When YAuGe (P6₃mc) is calculated with vdW-DF2, the formation energy is -0.75 eV per atom.
In experiments on Pd2In3 (P-3m1), the formation enthalpy is -276.2 kJ/mol (powder, 320 K, liquid-tin solution calorimetry). When Pd₂In₃ (P3̄m1) is calculated with DFT (PBE), the formation energy is -0.47 eV per atom.
Measurements on TiSi (Pnma) find a formation enthalpy of -39.2 kcal/mol (orthorhombic). When FeB-type TiSi (Pnma) (on the r2SCAN structure) is calculated with RPA (remark: from hcp Ti), the formation energy is -0.69 eV per atom.
When L12 Zr₃Al is calculated with OFR2, the formation energy is -0.30 eV per atom.
We ran r2SCAN+D3 on MnGa₄ (Im3̄m) and found that its formation energy is -0.15 eV per atom.
When Eu₃In₂P₄ (Pnnm) is calculated with optB86b-vdW, the formation energy is -0.92 eV per atom.
When B19 TiPt is calculated with r2SCAN+rVV10, corrected for spin-orbit coupling, the formation energy is -0.99 eV per atom.
When B3 BeTe is calculated with HSE06 hybrid DFT, the formation energy is -0.50 eV per atom.
In the lab, TeI4 (phase not stated) shows a formation enthalpy of -35.9 kJ/mol (298.15 K, heat of solution). When epsilon-TeI₄ is calculated with rVV10, the formation energy is -0.09 eV per atom.
We ran DFT (PBEsol) on PrLuSe₃ (Cmcm) and found that its formation energy is -1.87 eV per atom.
We ran DFT-LDA on CdI2-type HfTe₂ and found that its formation energy is -0.81 eV per atom.
Experimentally, La3Ni (Pnma) has a formation enthalpy of -52.1 kJ/mol, or -0.135 eV/atom. When La₃Ni (Pnma) is calculated with r2SCAN+D3, the formation energy is -0.16 eV per atom.
In the lab, InN (P63mc) shows a formation enthalpy of -4.8 kcal/mol (298 K). When InN is calculated with HSE06+D3, the formation energy is -0.01 eV per atom.
When MnIrSn (F-43m) is calculated with r2SCAN meta-GGA, the formation energy is -0.34 eV per atom.
When Ba₆Ge₂₅ clathrate is calculated with PBE+D3, the formation energy is -0.33 eV per atom.
We ran PBE+U on CoTa₂O₆ (P4₂/mnm) and found that its formation energy is -2.80 eV per atom.
When GdScO₃ (Pnma) is calculated with vdW-DF3-opt2, the formation energy is -3.75 eV per atom.
Measurements on Sc2Co (I4/mcm) find a formation enthalpy of -80.09 kJ/mol (powder, direct synthesis calorimetry). We ran rev-vdW-DF2 on Sc2Co (I4/mcm) and found that its formation energy is -0.28 eV per atom.
Experiment gives W10O29 (P2/m) a formation enthalpy of -16200 kJ/mol for W20O58, or -2.15 eV/atom (monoclinic). When W10O29 (P2/m) is calculated with BEEF-vdW, with its ensemble's spread, the formation energy is -2.14 eV per atom.
Experimentally, NdN (Fm-3m) has a formation enthalpy of -73 kcal/mol (NaCl type). We ran revPBE on rock-salt NdN and found that its formation energy is -1.19 eV per atom.
When KAg₁₁V₄O₁₆ (Pbca) is calculated with SCAN, the formation energy is -1.36 eV per atom.
In the lab, LaC2 (I4/mmm) shows a formation enthalpy of -17 kcal/mol (298 K). When tetragonal LaC2 (I4/mmm) is calculated with PBE+D3, the formation energy is -0.16 eV per atom.
We ran r2SCAN meta-GGA on TlAgSe₂ (P3̄1m) and found that its formation energy is 0.05 eV per atom.
We ran vdW-DF-cx on olivine-type Cd2GeO4 (Pnma) and found that its formation energy is -1.45 eV per atom.
Experiment gives Mn3B4 (Immm) a formation enthalpy of -236.4 kJ/mol (orthorhombic, 298 K). When Mn3B4 (Immm) is calculated with vdW-DF2, the formation energy is -0.25 eV per atom.
When A15 V3Ir (Pm-3n) is calculated with DFT-LDA, the formation energy is -0.50 eV per atom.
As measured, ScPt (Pm-3m) has a formation enthalpy of -209.6 kJ/mol. We ran vdW-DF2 on B2 ScPt (Pm3̄m) and found that its formation energy is -1.33 eV per atom.
Experimentally, UB4 (P4/mbm) has a formation enthalpy of -245.6 kJ/mol (tetragonal, 298 K). When UB₄ (P4/mbm) is calculated with r2SCAN+D4, the formation energy is -0.57 eV per atom.
In the lab, KAl3(SO4)2(OH)6 (R-3m) shows a formation enthalpy of -5169.8 kJ/mol (alunite, 298 K, synthetic, almost stoichiometric). When KAl₃(SO₄)₂(OH)₆ (R3̄m) is calculated with r2SCANh, the formation energy is -2.02 eV per atom.
We ran r2SCAN meta-GGA on Fe2Mo3O8 (P63mc) and found that its formation energy is -1.90 eV per atom.
We ran HSEsol on L21 Pd₂TiSn and found that its formation energy is -0.77 eV per atom.
Experimentally, MgV2O6 (C2/m) has a formation enthalpy of -2200 kJ/mol, or -2.534 eV/atom (298 K, Kubaschewski's thermochemical tables). When brannerite-type MgV₂O₆ is calculated with HSE06 hybrid DFT (remark: it relaxed far from the starting structure), the formation energy is -2.53 eV per atom.